Computed values

[HSE06+D3] C₈H₁₆N₂O₈S₂ [P1̄], [001] axis strained uniaxially by -1%: mean atomic volume = 9.0 Å³/atom [experimental value: unstrained C8H16N2O8S2 (P-1): volume = 9.32 Å³/atom (295 K, diffraction)]
[PBEsol] Ta₂O₅ [Pbam]: electron effective mass m* = 0.69 m_0
[LDA] VPt₄Ge₃ [I4/mmm]: mean atomic volume = 14.9 Å³/atom
[MACE-MPA-0 (machine-learned potential)] MgHf4Co5 [P4/mmm]: mean atomic volume = 15.5 Å³/atom
[LDA] Nb2MoNi [Fm-3m]: density of states within about 0.2 eV of the Fermi energy = 1.181 states/eV per atom, average v_F = 3.272 10⁵ m/s
[PBEsol] YbI2 [Pnma]: mean atomic volume = 36.0 Å³/atom
[r2SCAN+D3(BJ)] C₄H₃BrN₂ [P2₁/c]: calculated smallest direct gap = 3.612 eV
[r²SCAN] TaW₇ [P4/mmm], (100) plane strained biaxially by +2%: length of lattice vector c = 6.501 Å, calculated density = 18.42 g/cm^3, average nearest-neighbour interatomic distance = 2.742 Å, d_min(Ta–first shell) = 2.759 Å, longest Ta bond length in the first coordination shell = 2.823 Å, perpendicular strain ε_⊥ along the (100) normal = -1.663 %
[PBEsol+U] MgY2S3 [P-3m1]: density of states within about 0.2 eV of the Fermi energy = 0.273 states/eV per atom
[PBEsol] CaHfPb₂O₆ [P4mm]: formation energy = -2.10 eV/atom
[r²SCAN] Ti2Cu3Ni [Cmmm]: Debye temperature from elastic wave velocities = 324.3 K
[r²SCAN] spinel MgNi₂O₄: magnetic moment per atom = 0.29 Bohr magnetons per atom
[MN15-L] Al₃B₃Sb₄As₂ [P3m1]: density of states within about 0.4 eV of the Fermi energy = 0.070 states/eV per atom
[r²SCAN] Pb₃TeSeI₂ [Cm]: mean atomic volume = 38.8 Å³/atom
[r²SCAN] Zn₃Ga₂Se₆ [R3], (101̄0)-plane biaxial strain: +2%, cell clamped out of plane: strain energy = 6.209 meV per atom, average of the two in-plane principal stresses (tension taken as positive) = 2.122 GPa
[LDA] Sr₂MgH₆ [P3̄m1]: incompressibility = 51 GPa
[r2SCAN+rVV10] Ir4Zn3Sn [I4/mmm]: mean atomic volume = 14.2 Å³/atom
[LDA] NbCr8 [I4/mmm] (remark: doubtful: it includes the strain energy of another functional's geometry): formation energy = 0.09 eV/atom
[PET-OMat-S (machine-learned potential)] CoPt₄Zn [P4/mmm]: mean atomic volume = 14.6 Å³/atom
[TASK] Sc2ZrPd [P4/mmm], +0.5% biaxial strain in the (001) plane: average v_F = 3.323 10⁵ m/s
[r²SCAN] rhombohedral BaBiO3 [R-3], -3% uniaxial strain along [0001], other dimensions held: strain energy = 9.191 meV per atom, uniaxial stress (+ tensile, − compressive) = -5.600 GPa
[PBEsol] Pb4SSeTe2 [C2] (remark: doubtful: the gap is so narrow that the bands may be inverted): electron effective mass m* = 0.14 m_0
[RPA@PBEsol] NbMnAl [P6₃/mmc], treated as non-magnetic (remark: doubtful: it includes the strain energy of another functional's geometry): total energy relative to the ferromagnetically initialized calculation = 375.5 meV per Mn atom
[LDA] HfCl₄ [P2/c], (001) plane strained biaxially by -1%: electron effective mass m* = 2.42 m_0
[PBEsol+DMFT] VMnFeGa [F4̄3m], [111] axis strained uniaxially by +2.4%: calculated band gap = 0.00 eV
[HSE06] CaMn₂NP [Cmcm]: calculated band gap = 0.00 eV
[LAK] WIrNi4 [F-43m], -1% biaxial strain in the (001) plane: density of states within about 0.2 eV of the Fermi energy = 1.011 states/eV per atom
[LAK] MgZrCo2 [Fm-3m]: mean atomic volume = 15.0 Å³/atom
[rVV10] C₄H₆Cl₁₀Si₄ [P1̄], pressurized to 4 GPa: orientationally averaged effective hole mass (harmonic average) = 1.556 m_0
[LAK] TaNbPt [P4/nmm]: mean atomic volume = 17.9 Å³/atom
[PBEsol] Ag₃Te₆BrCl₂ [P1]: calculated density = 6.068 g/cm^3, average nearest-neighbour interatomic distance = 2.749 Å, a-axis length = 6.295 Å, unit-cell edge length b = 6.678 Å, length of lattice vector c = 8.769 Å, average distance from the Ag site to its 4 nearest neighbors = 2.719 Å
[HSE06] Al5P4Sb [R3m], +0.75% uniaxial strain along [0001]: mean atomic volume = 22.2 Å³/atom